Computed values

[LDA] cubic perovskite KVF₃ (remark: not the ground state): calculated largest gap near EF = 0.274 eV, calculated occupied-unoccupied gap = 0.274 eV
[r²SCAN] Bi1 O4 Y1 (space group P2/c, no. 13) (remark: doubtful): directionally averaged hole effective mass (harmonic mean) = 2.467 m0
[AM05] rutile (TiO₂), Y substituting for Ti (Y(Ti)), 1 in 8 (remark: doubtful: it includes the strain energy of another functional's geometry): ΔE_sub = 1.3 eV
[GGA-PBEsol] Cu1 Ga2 Hf6 (space group P6̄2m, no. 189), Si substituting for Ga (Si(Ga)), 1 in 6 (remark: doubtful): ΔE_sub = -0.8 eV
[GGA-PBEsol] Hf1 Mo4 Ta5(101) surface (space group P4/mmm, no. 123), 12.6 Å film: work function Φ = 3.9 eV
[r²SCAN] SrScPt2Zn (space group I-4m2), neutral Pt interstitial, 25-atom cell: max. displacement of host atoms = 0.797 Å
[GGA-PBEsol] Au4 In2 Sb1(101̄1) surface (space group R3̄m, no. 166), 12.5 Å film: work function Φ = 4.4 eV
[HSE] Au4GeBi2 (space group P21/m), (110) surface, 9.0 Å film: work function Φ = 4.2 eV
[BEEF-vdW] Rb2ZnGeSe4 (space group I-42m), S substituting for Se, 1 in 16: calculated largest gap near EF = 1.935 eV, calculated occupied-unoccupied gap = 1.935 eV
[r²SCAN] 1T-NbSe₂ (space group P3̄m1, no. 164), Pb substituting for Nb (Pb(Nb)), 25% Pb: density of states within about 0.4 eV of the Fermi energy = 0.359 states/eV per atom
[r²SCAN] ZrTiO4 (space group P2/c), Bi substituting for Zr, 1 in 4: calculated largest gap near EF = 2.292 eV, calculated occupied-unoccupied gap = 0.000 eV [observed: undoped ZrTiO4 (alloy, Pbcn): band gap = 3.65 eV (diffuse reflectance at room temperature)]
[GGA-PBEsol] GdRu3B2 (space group P6/mmm), neutral Gd vacancy, 36-atom cell: mean outward NN displacement Δr around the defect = -0.015 Å, max. displacement of host atoms = 0.399 Å
[r²SCAN-L] Ge3 Nb3 Ti2 (space group P6₃/mcm, no. 193): density of states within about 0.4 eV of the Fermi energy = 0.879 states/eV per atom
[GGA-PBEsol] tau-MnAl (space group P4/mmm, no. 123), Co substituting for Mn (Co(Mn)), 1 in 16 (remark: doubtful): ΔE_sub = -0.3 eV
[MS0] Al2 As1 Bi1(110) surface (space group I4̄2d, no. 122), 8.5 Å film (remark: doubtful: it includes the strain energy of another functional's geometry): specific surface energy = 0.7 J m⁻²
[HSE12] Pb2TiNbO6 (space group P4/mmm), Bi substituting for Pb, 1 in 8: density of states within about 0.4 eV of the Fermi energy = 0.280 states/eV per atom